First-principles data

revPBE+D3 run on grossite Al4CaO7 finished: volume = 12.5 Å³ per atom; vs experimental value: volume = 12.42 Å³/atom (295 K, diffraction)
DFT-PBE run on Ni2In-type GaPtMn finished: volume = 15.1 Å³ per atom; vs experimental value: volume = 15.08 Å³/atom (diffraction)